Computed values

DFT-LDA gives HfCu<sub>5</sub>Al in #123 a density of states within about 0.2 eV of the Fermi level of 0.337 states/eV per atom.
GGA-PBEsol gives BaYAgS<sub>2</sub>Te in #63 (remark: doubtful) a mean electronic relative permittivity of 7.141 and a long-wavelength refractive index (mean over directions) of 2.672.
GAM predicts that Cd<sub>2</sub>STe in #156 has a lowest optical phonon at the zone centre (negative if imaginary) of 26.08 cm⁻¹.
r²SCAN gives LiSb<sub>3</sub>O<sub>4</sub>Cl<sub>2</sub> in #38 (+1% isotropic strain within the (100) plane) (remark: without LO-TO splitting) a highest zone-center phonon frequency of 575 cm⁻¹.
HSE gives PtRh3 in Pm-3m a volume of 14 Å³ per atom.
HSE predicts that 15R-ZnS has a computed smallest direct gap of 3.438 eV. In experiments on ZnS (β, F-43m), the band gap is 3.54 eV (300 K).
WC predicts that VCr3 in Immm has a density of states within about 0.2 eV of the Fermi level of 0.535 states/eV per atom and a mean Fermi velocity of 5.364 10⁵ m/s.
r2SCAN+D3(BJ) gives bulk Janus 3R-MoSSe (-0.75% isotropic strain within the (0001) plane) a computed band gap of 1.0 eV. Experimentally, MoSSe (P3m1) has an optical gap of 1.78 eV (film, 1 layer, 0 K, photoluminescence of the neutral exciton).
r2SCAN+SOC predicts that WTa3 in Immm has a density of states within about 0.4 eV of the Fermi level of 1.062 states/eV per atom.
r2SCAN+D3(BJ) gives Zr<sub>3</sub>SSe<sub>5</sub> in #156 (external pressure of 2 GPa) a lattice constant a of 3.729 Å, a lattice constant c of 17.75 Å, a density of 5.441 g/cm³ and a mean distance to the nearest neighbour of 2.647 Å.
DFT-LDA predicts that LiCuSc<sub>2</sub>S<sub>4</sub> in #121 has an elastic constant C33 of 66.05 GPa, an elastic constant C44 of 13.83 GPa, a Poisson's ratio (Hill average) of 0.409, a longitudinal speed of sound in a polycrystal of 5.096 km/s, a transverse speed of sound in a polycrystal of 1.995 km/s and an elastic Debye temperature of 246.2 K.
r²SCAN predicts that Cs2ZrBr5I in I4mm (+1.6% biaxial strain in the (100) plane) has a computed smallest direct gap of 2.721 eV.
optPBE-vdW gives VN in I41md a lowest optical phonon at the zone centre (negative if imaginary) of 285.1 cm⁻¹.
r²SCAN gives α-cristobalite SiO<sub>2</sub> ((100) plane strained biaxially by +2%, remaining dimensions unchanged) an energy relative to the unstrained cell of 0.710 meV/atom and a mean in-plane stress, positive in tension of 0.795 GPa.
GGA-PBEsol predicts that NiGaSn in #216 has a lowest optical phonon at the zone centre (negative if imaginary) of 152.2 cm⁻¹, an electron-phonon coupling constant λ of 0.337 and an electrons' mean free path at 300 K of 14.12 nm.
rev-vdW-DF2 predicts that CaV2O6 in C2/m (+1% uniaxial strain along [001]) has a computed smallest direct gap of 2.675 eV.